Task: estimate the r²SCAN-L result for VFeO4 (F222, orthorhombic).
Answer: magnetic moment 0.00 μB per atom

Q: What does LDA+SOC give for L12 PdNi3 (Pm-3m, cubic)?
A: The magnetic moment is 0.55 μB per atom.
Experiment gives Ni0.75Pd0.25 (alloy, Fm-3m) a saturation moment per atom of 0.59 μB.

Q: What does r2SCAN meta-GGA give for Mn4S3Se (Cm, monoclinic) (remark: not the ground state)?
A: The magnetic moment is 2.50 μB per atom.

Task: estimate the PBEsol+SOC result for Co2Ru3W (P-6m2, hexagonal).
Answer: magnetic moment 0.41 μB per atom